Relaxed structures from a DFT study of Re on Pb's site in PbZrO3 (Pbam)

They can include metastable forms and reference structures, such as a clean host or a free molecule. Learned potentials proposed many of the starting structures, and made any amorphous part.

A periodic cell (O48Pb15ReZr16, charge +5), relaxed in r2SCAN with forces of up to 0.12 eV/Å left:
80
Lattice="-5.9157 0 8.2202 5.9157 0 8.2202 0 11.8259 0" pbc="T T T"
O -0.018 2.977 1.585
O -0.294 9.146 1.982
Zr -1.396 7.351 2.051
O 0.04 5.901 2.362
O 0.661 0.637 2.998
Pb 1.707 7.281 4.039
Pb -1.308 10.107 3.997
O 1.41 3.142 4.054
O -1.671 7.74 4.133
O 1.319 10.002 4.1
O -1.149 1.865 4.196
Pb -1.712 4.563 4.195
Re 0.846 1.487 4.58
O 2.348 0.765 5.26
O -0.037 0.101 5.681
O 2.818 5.84 5.657
O -3.043 5.945 5.802
O -0.117 5.729 5.904
O -3.156 0.085 6.149
Zr 1.364 10.175 6.137
O 0.314 2.574 6.197
Zr -1.465 7.321 6.209
Zr -1.725 1.444 6.266
Zr 1.485 4.423 6.283
O -2.775 3.143 6.406
O 2.816 8.807 6.403
O -0.149 8.935 6.379
O 3.207 3.166 6.451
O -3.107 8.782 6.455
Pb -4.221 7.465 8.132
Pb 4.649 10.347 8.142
O -1.183 1.209 8.21
Pb -4.665 1.489 8.238
O 1.634 4.737 8.222
O -4.186 4.795 8.241
O -1.788 6.965 8.239
O 4.12 7.037 8.237
O 1.324 10.712 8.164
O 4.649 1.07 8.264
Pb -1.722 4.39 8.28
Pb 4.275 4.417 8.263
Pb 1.75 7.488 8.314
O -4.824 10.698 8.327
Pb 1.197 1.465 8.379
Pb -1.289 10.37 8.429
O -2.877 2.991 9.955
O -3.168 8.684 10.014
O 0.141 2.827 10.103
O 2.999 2.943 10.106
O 2.73 8.662 10.138
O -0.191 9.003 10.071
Zr -4.478 4.376 10.188
Zr -1.565 1.48 10.316
Zr 4.381 1.585 10.273
Zr 1.416 4.465 10.32
Zr -1.441 7.364 10.294
Zr -4.288 10.289 10.321
Zr 1.619 10.409 10.258
O -2.705 11.59 10.267
O 0.141 0.063 10.451
O -0.044 5.888 10.509
O 3.243 11.668 10.476
O 2.974 5.871 10.635
O -2.989 5.792 10.767
Pb 1.185 1.575 12.207
Pb -1.122 10.32 12.229
O -1.195 1.735 12.34
Pb 1.757 7.467 12.257
O -1.638 7.715 12.332
O 1.335 10.088 12.343
O 1.491 4.051 12.358
Pb -1.531 4.577 12.382
O -0.204 5.734 14.246
O -0.323 11.599 14.213
Zr -1.435 1.578 14.395
Zr 1.421 4.472 14.377
Zr -1.467 7.4 14.373
Zr 1.448 10.331 14.422
O 0.204 2.74 14.651
O -0.082 8.813 14.66

A periodic cell (O48Pb15ReZr16, charge +3, atomic moments summing to 1.9 μB), relaxed in r2SCAN with forces of up to 0.10 eV/Å left:
80
Lattice="-5.9157 0 8.2202 5.9157 0 8.2202 0 11.8259 0" pbc="T T T"
O -0.006 2.972 1.525
O -0.288 9.148 1.927
Zr -1.384 7.34 2.025
Zr 1.446 4.327 2.057
O 0.062 5.909 2.329
O 0.628 0.537 2.916
Pb 1.729 7.328 4.001
Pb -1.23 10.121 4.042
O -1.163 1.948 4.146
O 1.409 3.307 4.082
O -1.651 7.743 4.104
O 1.316 9.943 4.076
Pb -1.744 4.556 4.196
Re 0.794 1.476 4.544
O 2.471 0.497 5.535
O -0.052 0.098 5.643
O 2.849 5.881 5.659
O -3.026 5.989 5.834
O -0.085 5.774 5.897
O -3.08 0.087 6.092
Zr 4.293 1.471 6.105
Zr 1.512 10.344 6.084
Zr 1.473 4.407 6.193
Zr -1.405 7.379 6.182
Zr -4.428 10.35 6.175
Zr -1.674 1.48 6.257
O 0.349 2.577 6.298
O -0.124 9.025 6.306
O -2.76 3.16 6.377
O 3.256 3.213 6.388
O -3.065 8.814 6.449
O 2.862 8.872 6.396
Pb -4.756 1.535 8.118
Pb -4.167 7.458 8.134
O 4.628 1.081 8.203
O -1.159 1.151 8.196
Pb 4.267 4.384 8.226
O 1.657 4.691 8.175
O -4.184 4.769 8.247
O -1.746 7.035 8.221
O 4.145 7.081 8.204
Pb 4.682 10.291 8.199
O 1.28 10.695 8.162
Pb 1.241 1.528 8.332
Pb -1.76 4.424 8.293
Pb 1.773 7.52 8.253
Pb -1.217 10.335 8.313
O -4.798 10.709 8.3
O -2.871 2.975 9.92
O 0.113 2.873 10.033
O -3.184 8.689 10.034
O 3.047 2.975 10.068
O 2.738 8.678 10.072
O -0.194 9.035 10.086
Zr -1.542 1.485 10.282
Zr 4.413 1.577 10.261
Zr 1.421 4.458 10.281
Zr -1.425 7.374 10.285
Zr -4.277 10.366 10.31
Zr 1.642 10.436 10.255
O -2.643 11.568 10.293
O 3.273 11.671 10.428
O 0.158 0.069 10.548
O 0.006 5.933 10.458
O 2.983 5.898 10.584
O -2.954 5.787 10.719
Pb 1.785 7.446 12.236
Pb -1.101 10.354 12.15
O -1.243 1.803 12.307
O 1.542 4.106 12.337
O -1.633 7.74 12.313
O 1.405 10.056 12.324
Pb 1.126 1.559 12.383
Pb -1.551 4.531 12.435
O -0.154 11.745 14.102
O -0.164 5.795 14.211
Zr -1.448 7.427 14.345
Zr 1.412 4.483 14.39
O 0.175 2.788 14.568
O -0.072 8.872 14.636

A periodic cell (O48Pb15ReZr16, charge +2, atomic moments summing to 2.8 μB), relaxed in r2SCAN:
80
Lattice="-5.9157 0 8.2202 5.9157 0 8.2202 0 11.8259 0" pbc="T T T"
O -0.095 8.985 1.847
O 0.396 2.551 1.909
Zr -1.412 7.386 2.042
Zr 1.477 4.428 2.064
Zr 1.491 10.351 2.115
O -0.095 5.766 2.267
O -0.111 11.822 2.584
Re 0.804 1.487 3.615
O -1.139 1.976 4.031
Pb -1.751 4.533 4.023
O 1.429 3.482 4.129
O -1.646 7.723 4.105
O 1.376 9.921 4.115
Pb 1.749 7.402 4.24
Pb -1.239 10.233 4.211
O 0.425 0.396 5.407
O 2.989 5.811 5.749
O -2.919 5.892 5.855
O 0.077 5.937 5.909
O -2.661 11.68 5.975
Zr -1.427 1.535 6.14
Zr 4.386 1.495 6.143
Zr 1.457 4.341 6.098
Zr 1.589 10.45 6.103
O 3.249 11.609 6.115
Zr -1.378 7.357 6.175
Zr -4.291 10.435 6.172
O -2.822 2.978 6.301
O -0.277 9.148 6.285
O -3.19 8.674 6.354
O 2.73 8.715 6.378
O 3.052 2.977 6.505
O 0.021 2.986 6.677
Pb -4.644 1.534 8.073
Pb 4.142 4.444 8.139
Pb 4.686 10.307 8.119
O 1.135 10.703 8.144
O -1.287 1.102 8.222
O 4.774 1.164 8.224
Pb -1.666 4.375 8.156
O 1.756 4.76 8.192
O -1.764 7.08 8.22
O 4.166 7.05 8.208
Pb -4.146 7.515 8.186
Pb 1.757 7.499 8.247
Pb 1.191 1.567 8.274
O -4.23 4.625 8.258
Pb -1.219 10.296 8.26
O -4.629 10.716 8.252
O 2.862 8.832 9.964
O -3.043 8.882 10.012
O -0.062 8.861 9.993
O 0.212 2.764 10.095
O -2.608 3.247 10.096
O 3.179 3.153 10.062
Zr 4.263 1.458 10.166
Zr 1.423 4.498 10.239
Zr -1.612 1.463 10.309
Zr -1.45 7.423 10.294
Zr 1.487 10.351 10.261
O 2.824 0.097 10.353
O -0.175 5.779 10.433
O -0.194 11.703 10.532
O 2.885 5.988 10.597
O -3.449 0.502 10.828
O -3.068 5.916 10.752
Pb -1.578 4.492 12.148
Pb 1.147 1.608 12.264
O -1.239 1.804 12.333
O 1.549 4.112 12.31
O -1.62 7.751 12.333
O 1.392 10.04 12.323
Pb 1.791 7.438 12.439
Pb -1.124 10.359 12.505
O 0.149 0.064 14.09
O 0.06 5.975 14.233
Zr 1.44 4.457 14.375
Zr -1.426 7.366 14.366
O 0.132 2.869 14.589
O -0.196 9.046 14.58

A periodic cell (O48Pb15ReZr16, charge +1, atomic moments summing to 1.9 μB), relaxed in r2SCAN with forces of up to 0.37 eV/Å left:
80
Lattice="-5.9157 0 8.2202 5.9157 0 8.2202 0 11.8259 0" pbc="T T T"
O -0.005 8.8 1.679
Zr -1.374 7.354 2.06
O -0.243 11.542 2.164
O 0.335 2.586 2.329
O -0.096 5.707 2.293
O -1.499 1.576 4.095
Pb -1.687 4.503 4.072
Pb 1.821 7.483 4.124
O -1.626 7.728 4.092
O 1.321 10.037 4.092
O 1.68 3.783 4.181
Pb -1.104 10.511 4.172
Re 0.441 2.243 4.314
O 0.197 0.402 5.509
O 2.95 5.945 5.694
O -2.966 5.963 5.862
O 0.039 5.94 5.951
Zr 4.404 1.521 6.138
Zr -4.375 10.341 6.149
Zr 1.597 10.453 6.127
O 3.1 11.794 6.123
Zr 1.529 4.55 6.226
Zr -1.38 7.442 6.162
O -2.897 11.796 6.177
Zr -1.559 1.461 6.27
O 0.258 2.847 6.295
O 2.756 8.779 6.349
O -0.228 9.16 6.317
O -2.725 3.104 6.397
O 3.271 3.205 6.407
O -3.107 8.746 6.419
Pb -4.626 1.411 8.098
O -1.086 1.134 8.227
O 4.832 1.382 8.211
Pb -1.701 4.446 8.214
Pb 4.25 4.384 8.244
O 1.807 4.766 8.221
O 4.163 7.024 8.193
O -1.716 7.054 8.22
Pb -4.16 7.515 8.23
O -4.685 10.705 8.196
O 1.136 10.759 8.16
Pb 1.314 1.474 8.259
O -4.216 4.669 8.261
Pb 1.808 7.506 8.296
Pb -1.254 10.29 8.295
Pb 4.732 10.294 8.361
O 2.922 8.866 9.945
O -2.688 3.132 9.967
O -3.084 8.767 10.011
O -0.059 8.897 9.983
O 0.282 2.752 10.059
O 3.253 3.165 10.088
O 2.816 0.132 10.222
Zr 4.374 1.415 10.219
O -2.93 -0.001 10.295
Zr -1.532 1.479 10.296
Zr -4.379 4.417 10.283
Zr 1.45 4.452 10.287
Zr -1.404 7.387 10.283
Zr -4.362 10.41 10.291
Zr 1.521 10.373 10.261
O -0.106 5.797 10.422
O 2.855 6.037 10.556
O -0.054 11.754 10.635
O -3.025 5.889 10.7
Pb 1.18 1.555 12.309
O -1.262 1.843 12.317
O 1.574 4.127 12.326
O -1.616 7.772 12.315
O 1.4 10.018 12.303
Pb -1.587 4.487 12.395
Pb 1.849 7.374 12.372
Pb -1.137 10.449 12.395
O 0.061 0.025 14.034
O -0.069 5.848 14.183
Zr 1.463 4.466 14.382
Zr -1.407 7.415 14.374
O 0.299 2.778 14.509
O -0.112 8.956 14.6

A periodic cell (O48Pb15ReZr16, charge +1, atomic moments summing to 1.9 μB), relaxed in r2SCAN with forces of up to 0.18 eV/Å left:
80
Lattice="-5.9157 0 8.2202 5.9157 0 8.2202 0 11.8259 0" pbc="T T T"
O 0.382 2.622 1.824
O -0.077 8.944 1.815
Zr 1.461 4.452 2.075
Zr -1.418 7.401 2.052
Zr 1.491 10.352 2.12
O -0.104 5.788 2.256
O -0.158 11.708 2.545
Re 0.65 1.492 3.544
Pb -1.766 4.538 4.029
O -1.265 2.018 4.11
O 1.344 3.568 4.108
O -1.651 7.721 4.112
O 1.396 9.912 4.116
Pb 1.739 7.41 4.256
Pb -1.27 10.282 4.261
O 0.286 0.309 5.416
O 2.979 5.812 5.75
O -2.929 5.9 5.859
O 0.065 5.946 5.933
O -2.702 11.684 6.008
Zr 4.365 1.493 6.15
Zr 1.434 4.333 6.076
Zr 1.556 10.463 6.101
O 3.212 11.62 6.106
Zr -1.445 1.529 6.177
Zr -1.395 7.357 6.18
Zr -4.321 10.427 6.183
O -0.294 9.147 6.304
O -2.852 2.99 6.38
O -3.208 8.675 6.356
O 2.698 8.707 6.375
O 3.026 2.98 6.5
O 0.017 2.97 6.689
Pb -4.662 1.524 8.042
Pb 4.122 4.422 8.146
O 4.751 1.143 8.219
Pb -1.682 4.38 8.169
O 1.738 4.769 8.196
O -1.766 7.085 8.229
O 4.145 7.061 8.212
Pb -4.164 7.496 8.208
Pb 4.678 10.332 8.167
O -4.66 10.702 8.248
O 1.13 10.71 8.159
O -1.299 1.101 8.258
Pb 1.198 1.573 8.324
O -4.212 4.702 8.261
Pb 1.748 7.5 8.253
Pb -1.219 10.291 8.277
O -3.039 8.874 10.009
O -0.072 8.882 10.013
O 2.863 8.855 9.968
O 0.213 2.773 10.117
O 3.179 3.168 10.055
O -2.614 3.262 10.117
Zr 4.345 1.478 10.218
Zr 1.431 4.497 10.239
Zr -1.666 1.449 10.326
Zr -1.452 7.43 10.303
Zr 1.502 10.382 10.271
O 2.817 0.124 10.383
O -0.174 5.786 10.455
O 2.866 6.006 10.6
O -0.176 11.74 10.562
O -3.466 0.465 10.728
O -3.061 5.933 10.756
Pb -1.578 4.492 12.14
Pb 1.137 1.577 12.204
O -1.27 1.807 12.338
O 1.561 4.119 12.325
O -1.628 7.765 12.342
O 1.376 10.044 12.33
Pb 1.78 7.432 12.447
Pb -1.133 10.343 12.512
O 0.13 0.076 14.091
O 0.061 5.998 14.237
Zr 1.427 4.454 14.387
Zr -1.444 7.365 14.379
O 0.09 2.904 14.621
O -0.23 9.064 14.569

A periodic cell (O48Pb15ReZr16, charge +1), relaxed in r2SCAN with forces of up to 0.14 eV/Å left:
80
Lattice="-5.9157 0 8.2202 5.9157 0 8.2202 0 11.8259 0" pbc="T T T"
O 0.226 2.745 1.823
O -0.209 9.045 1.869
Zr -1.429 7.392 2.027
Zr 1.445 4.421 2.064
O -0.053 5.856 2.293
O 0.157 0.174 2.434
Re 0.496 1.625 3.758
O 1.232 3.541 4.144
Pb -1.737 4.578 4.056
O -1.684 7.786 4.107
O 1.273 9.98 4.105
O -1.472 2.044 4.168
Pb 1.749 7.361 4.167
Pb -1.206 10.182 4.154
O 0.269 0.47 5.42
O 2.933 5.831 5.706
O -2.932 5.904 5.843
O 0.033 5.963 5.909
O 3.161 11.667 6.022
Zr 4.366 1.492 6.144
Zr 1.409 4.383 6.119
Zr 1.566 10.44 6.098
O -2.739 11.684 6.108
Zr -1.52 1.532 6.238
Zr -1.422 7.379 6.191
Zr -4.332 10.404 6.175
O -0.328 9.184 6.269
O -3.206 8.669 6.383
O 2.691 8.74 6.371
O -2.885 3.003 6.499
O 3.036 3.009 6.455
O -0.017 3.011 6.716
Pb 4.14 4.396 8.145
O 1.12 10.707 8.143
O -1.154 1.022 8.244
O 4.714 1.147 8.206
Pb -4.73 1.532 8.163
Pb -1.691 4.395 8.23
O 1.735 4.802 8.187
O -1.767 7.08 8.228
O 4.129 7.059 8.197
Pb -4.194 7.472 8.201
Pb 1.739 7.486 8.246
Pb -1.254 10.328 8.249
Pb 4.691 10.316 8.19
O -4.72 10.626 8.243
Pb 1.24 1.598 8.258
O -4.232 4.765 8.274
O 0.21 2.808 10.04
O 3.141 3.146 9.999
O -3.151 8.706 10.047
O 2.81 8.783 9.956
O -2.716 3.13 10.085
O -0.121 8.925 10.075
Zr -1.54 1.448 10.3
Zr 4.35 1.5 10.256
Zr 1.443 4.482 10.259
Zr -1.443 7.417 10.304
Zr -4.34 10.357 10.316
Zr 1.536 10.382 10.259
O 2.981 11.818 10.38
O -0.155 5.793 10.456
O -2.914 11.798 10.478
O 2.89 5.99 10.614
O 0.032 0.001 10.658
O -3.033 5.851 10.789
Pb -1.571 4.511 12.216
Pb 1.171 1.521 12.274
O -1.248 1.832 12.336
O 1.558 4.113 12.333
O -1.655 7.752 12.335
O 1.444 10.008 12.328
Pb 1.769 7.449 12.407
Pb -1.122 10.4 12.426
O 0.116 0.055 14.045
O -0.006 5.942 14.219
Zr 1.425 4.454 14.393
Zr -1.446 7.384 14.359
O -0.221 9.024 14.559
O 0.116 2.884 14.651

A periodic cell (O48Pb15ReZr16, charge -1, atomic moments summing to 1.9 μB), relaxed in r2SCAN with forces of up to 0.29 eV/Å left:
80
Lattice="-5.9157 0 8.2202 5.9157 0 8.2202 0 11.8259 0" pbc="T T T"
O 0.025 2.934 1.697
O -0.254 9.036 1.883
Zr 1.399 4.41 2.08
O 0.034 5.952 2.127
Zr -1.439 7.361 2.06
Zr -1.458 1.448 2.156
O -0.019 11.807 2.27
Pb -1.163 10.322 4.018
O -1.712 1.776 4.126
O 1.643 4.281 4.079
Pb -1.826 4.378 4.129
Pb 1.81 7.367 4.088
O -1.641 7.772 4.109
O 1.261 9.943 4.105
O 0.078 0.09 5.77
O -2.896 5.854 5.787
O 2.996 5.921 5.804
O 2.979 11.737 5.84
Re 1.581 1.521 5.885
O 0.068 6.043 6.035
Zr 4.373 1.456 6.142
Zr 1.419 4.504 6.139
O -2.906 11.749 6.138
Zr -1.54 1.46 6.166
O 0.054 2.936 6.156
O 3.029 3.076 6.223
Zr -1.438 7.404 6.17
Zr -4.389 10.341 6.189
Zr 1.479 10.314 6.152
O -3.212 8.665 6.366
O 2.714 8.695 6.36
O -0.261 9.086 6.372
O -2.859 3.021 6.513
O -1.148 1.154 8.246
O 4.604 1.152 8.19
Pb -4.763 1.557 8.211
O -4.152 4.834 8.218
O 1.744 4.775 8.21
O -1.777 7.114 8.217
O 4.12 7.069 8.223
Pb 1.729 7.396 8.191
O -4.732 10.592 8.239
O 1.194 10.65 8.224
Pb 4.17 4.346 8.341
Pb -1.8 4.354 8.267
Pb -4.196 7.443 8.271
Pb -1.269 10.387 8.274
Pb 4.711 10.355 8.315
Pb 1.374 1.35 8.658
O -2.903 3.003 9.949
O 3.077 3.056 9.998
O 0.006 2.998 10.106
O -3.198 8.694 10.089
O 2.716 8.66 10.068
O -0.243 9.075 10.086
Zr -1.574 1.482 10.3
Zr 1.396 4.455 10.284
Zr -1.424 7.389 10.267
Zr 1.54 10.305 10.3
Zr -4.374 10.403 10.318
O 0.107 6.04 10.426
O -2.832 11.698 10.358
O 3.033 11.71 10.365
O -2.863 5.843 10.557
O 3.028 5.841 10.647
O 0.034 0.022 10.667
O -1.283 1.837 12.32
O 1.648 4.072 12.347
Pb -1.817 4.48 12.341
O -1.635 7.732 12.325
O 1.344 9.984 12.343
Pb -1.158 10.35 12.306
Pb 1.181 1.468 12.367
Pb 1.789 7.378 12.37
O 0.052 0.034 14.042
O 0.052 5.977 14.219
Zr 1.414 4.459 14.405
Zr -1.421 7.4 14.393
O -0.226 9.039 14.592
O 0.117 2.883 14.66

A periodic cell (O48Pb15ReZr16, charge +3, atomic moments summing to 1.9 μB), relaxed in r2SCAN with forces of up to 0.11 eV/Å left:
80
Lattice="-5.9157 0 8.2202 5.9157 0 8.2202 0 11.8259 0" pbc="T T T"
O 0.361 2.578 1.907
O -0.108 9.018 1.881
Zr -1.406 7.384 2.026
Zr 1.513 10.343 2.118
O -0.086 5.774 2.297
O -0.05 0.101 2.558
Re 0.797 1.479 3.656
Pb -1.743 4.556 4.018
O -1.16 1.952 4.053
O 1.411 3.309 4.122
O -1.649 7.75 4.1
O 1.321 9.944 4.126
Pb 1.739 7.339 4.213
Pb -1.236 10.133 4.181
O 0.627 0.54 5.284
O 2.972 5.794 5.73
O -2.916 5.892 5.836
O 0.066 5.914 5.872
O -2.624 11.661 5.994
Zr 4.38 1.489 6.143
Zr 1.452 4.333 6.142
Zr 1.641 10.377 6.115
O 3.275 11.578 6.125
Zr -1.498 1.581 6.163
Zr -1.379 7.344 6.18
Zr -4.272 10.442 6.173
O -2.871 2.971 6.329
O -3.184 8.671 6.345
O -0.288 9.156 6.275
O 2.74 8.704 6.391
O 3.041 2.97 6.509
O -0.002 2.975 6.67
Pb -4.676 1.525 8.089
Pb 4.159 4.43 8.12
Pb 4.699 10.321 8.116
O 1.121 10.718 8.123
O -1.299 1.102 8.227
O 4.764 1.158 8.229
Pb -1.648 4.397 8.199
O 1.728 4.761 8.176
O 4.173 7.046 8.207
O -1.768 7.074 8.219
Pb -4.15 7.516 8.168
Pb -1.228 10.305 8.238
Pb 1.175 1.557 8.299
O -4.23 4.675 8.254
Pb 1.756 7.475 8.289
O -4.62 10.707 8.261
O 3.161 3.165 10.044
O 2.864 8.834 9.963
O -3.039 8.883 10.032
O -0.056 8.861 9.997
O 0.197 2.775 10.094
O -2.623 3.248 10.094
Zr 4.244 1.483 10.166
Zr -4.446 4.415 10.237
Zr 1.422 4.494 10.248
O 2.825 0.103 10.332
Zr -1.618 1.463 10.318
Zr -1.447 7.431 10.298
Zr 1.49 10.355 10.252
O -0.184 5.773 10.412
O -0.175 11.726 10.533
O 2.885 5.998 10.589
O -3.078 5.898 10.768
O -3.444 0.51 10.89
Pb -1.564 4.492 12.144
Pb 1.14 1.584 12.258
O -1.23 1.806 12.34
O 1.538 4.117 12.308
O -1.618 7.743 12.333
O 1.41 10.059 12.32
Pb 1.783 7.455 12.436
Pb -1.102 10.355 12.504
O 0.17 0.08 14.106
O 0.057 5.979 14.236
Zr 1.424 4.46 14.364
Zr -1.421 7.365 14.361
O 0.109 2.889 14.619
O -0.193 9.047 14.563

A periodic cell (O48Pb15ReZr16, charge +1, atomic moments summing to 1.9 μB), relaxed in r2SCAN with forces of up to 0.17 eV/Å left:
80
Lattice="-5.9157 0 8.2202 5.9157 0 8.2202 0 11.8259 0" pbc="T T T"
O -0.022 8.797 1.706
Zr -1.399 7.361 2.036
O -0.288 11.52 2.144
O 0.27 2.69 2.205
O -0.124 5.718 2.267
O -1.299 1.403 4.1
Re 0.457 2.447 4.099
O 1.791 3.938 4.101
Pb -1.682 4.589 4.107
Pb 1.829 7.506 4.121
O -1.641 7.659 4.101
O 1.234 10.06 4.1
Pb -1.144 10.412 4.105
O 2.866 5.986 5.777
O -0.117 5.724 5.923
O -3.09 6.011 5.868
O 0.262 2.697 5.99
O 2.926 0.038 6.055
Zr 4.337 1.49 6.138
O -0.279 11.529 6.062
O -3.175 0.16 6.208
Zr -1.591 1.383 6.221
Zr 1.557 4.528 6.188
Zr -1.398 7.358 6.169
Zr 1.543 10.405 6.153
O -2.699 3.124 6.299
O 3.221 3.177 6.426
O 2.827 8.785 6.363
O -0.03 8.805 6.492
O -2.987 8.862 6.46
Pb -4.627 1.383 8.049
Pb -1.197 10.277 8.064
O -1.16 1.321 8.22
O 4.755 1.305 8.204
Pb -1.673 4.38 8.17
O -4.173 4.669 8.224
O 1.731 4.688 8.201
O -1.746 6.978 8.221
O 4.167 6.989 8.203
Pb -4.157 7.53 8.188
Pb 1.761 7.528 8.241
O -4.711 10.704 8.202
O 1.212 10.705 8.22
Pb 4.24 4.378 8.252
Pb 1.296 1.389 8.369
Pb 4.718 10.273 8.352
O -2.66 3.206 10.031
O -3.076 8.795 10.041
O -0.02 8.845 9.971
O 2.934 8.87 9.969
O 0.293 2.7 10.128
O 3.22 3.128 10.11
O 2.728 0.173 10.221
Zr 4.325 1.378 10.201
Zr -4.365 4.532 10.234
Zr -1.58 1.481 10.283
Zr 1.43 4.433 10.275
Zr -1.408 7.395 10.261
Zr 1.485 10.318 10.284
Zr -4.376 10.402 10.269
O -3.009 0.052 10.355
O -0.159 5.747 10.418
O 2.814 6.021 10.55
O -0.109 11.738 10.623
O -3.058 5.993 10.652
Pb 1.135 1.563 12.312
O -1.295 1.853 12.321
O 1.487 4.134 12.321
Pb -1.584 4.439 12.282
Pb 1.798 7.337 12.327
O -1.618 7.732 12.321
O 1.364 10.004 12.322
Pb -1.224 10.461 12.336
O -0.1 11.742 14.026
O -0.134 5.768 14.232
Zr 1.425 4.429 14.366
Zr -1.401 7.386 14.382
Zr 1.488 10.319 14.36
O 0.276 2.711 14.526
O -0.028 8.854 14.666

A periodic cell (O96Pb31ReZr32, charge +3, atomic moments summing to 1.9 μB), relaxed in r2SCAN:
160
Lattice="0 11.8259 -8.2202 0 -11.8259 -8.2202 -11.8314 0 -8.2202" pbc="T T T"
Zr -10.262 -1.411 -22.554
O -11.77 2.864 -22.373
O -11.545 0.392 -21.915
O -10.482 -1.88 -20.553
Re -11.365 1.866 -20.554
O -10.147 3.362 -20.554
O -11.545 0.392 -19.192
O -5.815 0.053 -18.866
O -11.756 5.885 -18.786
O -11.814 -5.873 -18.665
O -11.77 2.865 -18.735
Zr -10.263 -1.41 -18.552
O -8.703 -0.123 -18.553
Zr -10.419 -7.371 -18.495
Zr -7.438 1.473 -18.527
Zr -10.324 4.384 -18.471
O -9.112 -3.076 -18.265
O -6.142 -2.778 -18.326
O -5.759 2.883 -18.189
O -8.707 3.021 -18.111
Pb -10.09 -4.369 -16.482
Pb -7.166 -1.466 -16.505
O -10.693 -1.082 -16.488
Pb -4.725 1.551 -16.48
O -10.182 4.715 -16.481
O -7.718 7.06 -16.456
O -10.181 -7.109 -16.405
O -7.718 -4.763 -16.43
O -4.731 -1.224 -16.446
O -7.068 1.09 -16.449
Pb -7.584 4.324 -16.386
Pb -10.087 7.457 -16.402
O -10.695 10.743 -16.398
Pb -10.451 1.411 -16.261
O -8.706 -8.803 -14.775
O -5.79 2.89 -14.724
O -2.859 3.005 -14.707
O -8.7 3.067 -14.667
O -9.092 -3.136 -14.635
O -3.174 -3.138 -14.619
O -0.27 -2.659 -14.555
O -9.105 8.755 -14.626
O -6.127 -2.823 -14.531
Zr -1.613 1.464 -14.501
O -11.602 2.775 -14.542
Zr -7.438 -10.353 -14.359
Zr -10.325 -7.441 -14.414
Zr -4.478 -7.362 -14.384
Zr -7.354 -4.427 -14.391
Zr -10.3 -1.486 -14.38
Zr -4.373 -1.491 -14.41
O -8.929 0.059 -14.405
Zr -7.42 1.461 -14.389
Zr -10.419 4.456 -14.39
Zr -4.5 4.464 -14.367
Zr -7.341 7.384 -14.391
O -2.824 -0.13 -14.255
O -5.894 5.953 -14.272
O -8.705 11.705 -14.339
O -5.955 -5.935 -14.162
O -11.821 5.947 -14.221
O -11.758 -5.942 -14.1
O -2.884 5.847 -14.056
O -8.866 5.894 -14.063
O -2.913 -5.914 -14.007
O -5.85 0.04 -14.025
O -8.889 -6.038 -13.87
Pb -4.708 -10.41 -12.334
O -7.188 -9.985 -12.333
O -4.296 -7.729 -12.333
Pb -7.424 -7.264 -12.333
Pb -1.784 -7.333 -12.336
Pb -10.08 -4.478 -12.333
Pb -4.131 -4.412 -12.33
O -7.579 -4.088 -12.333
O -1.624 -4.015 -12.333
O -10.437 -1.769 -12.333
O -4.565 -1.822 -12.333
Pb -7.006 -1.581 -12.332
Pb -1.189 -1.554 -12.332
Pb -4.756 1.419 -12.334
Pb -10.675 1.52 -12.335
O -7.223 1.826 -12.333
O -1.494 1.779 -12.333
O -10.169 4.086 -12.333
O -4.33 4.082 -12.333
Pb -7.734 4.461 -12.335
Pb -1.757 4.552 -12.335
Pb -10.044 7.396 -12.328
Pb -4.078 7.492 -12.327
O -7.581 7.723 -12.333
O -4.548 9.979 -12.333
Pb -7.042 10.314 -12.33
O -8.888 -6.04 -10.796
O -2.91 -5.916 -10.658
O -11.828 -0.017 -10.621
O -5.848 0.041 -10.642
O -2.883 5.846 -10.612
O -8.862 5.891 -10.604
O -5.953 -5.933 -10.504
O -2.823 -0.131 -10.41
O -5.888 5.958 -10.395
Zr -1.523 -10.345 -10.287
Zr -4.478 -7.363 -10.282
Zr -7.354 -4.427 -10.275
Zr -1.418 -4.411 -10.276
Zr -10.3 -1.486 -10.286
Zr -4.373 -1.491 -10.255
O -8.925 0.055 -10.262
Zr -7.42 1.461 -10.278
Zr -4.5 4.462 -10.299
Zr -1.363 7.336 -10.294
Zr -7.341 7.383 -10.273
Zr -4.359 10.362 -10.273
Zr -1.613 1.463 -10.164
O -6.128 -2.823 -10.136
O -0.272 -2.658 -10.11
O -11.608 2.779 -10.122
O -3.146 8.68 -10.098
O -2.78 -8.74 -10.008
O -9.095 -3.138 -10.03
O -3.177 -3.141 -10.05
O -2.86 3.004 -9.96
O -8.704 3.063 -9.996
O -0.159 8.99 -10.027
O -5.792 2.892 -9.943
Pb -10.452 1.41 -8.404
Pb -7.585 4.322 -8.281
Pb -4.165 7.448 -8.271
Pb -1.234 10.273 -8.296
O -1.094 -10.659 -8.21
Pb -1.792 -7.385 -8.241
O -4.119 -6.988 -8.23
O -1.733 -4.746 -8.218
Pb -4.164 -4.377 -8.173
Pb -7.167 -1.465 -8.156
O -4.73 -1.222 -8.22
O -7.066 1.091 -8.217
O -1.094 1.169 -8.235
Pb -4.726 1.548 -8.185
Pb -1.79 4.441 -8.207
O -4.118 4.838 -8.216
O -1.733 7.08 -8.228
Pb -1.234 -1.554 -8.147
O -5.757 2.881 -6.474
O -3.139 -3.141 -6.353
O -0.154 -2.839 -6.423
O -2.775 3.091 -6.432
O -6.136 -2.783 -6.344
Zr -1.364 -4.488 -6.151
Zr -4.359 -1.466 -6.172
Zr -1.524 1.48 -6.159
Zr -1.419 7.415 -6.169
O -2.897 -0.038 -6.025
O 0 -0.019 -5.824
O -5.816 0.052 -5.801
O -1.611 -4.11 -4.113
Pb -1.177 -1.408 -4.11
O -1.34 1.79 -4.113
O -2.893 -0.042 -2.201
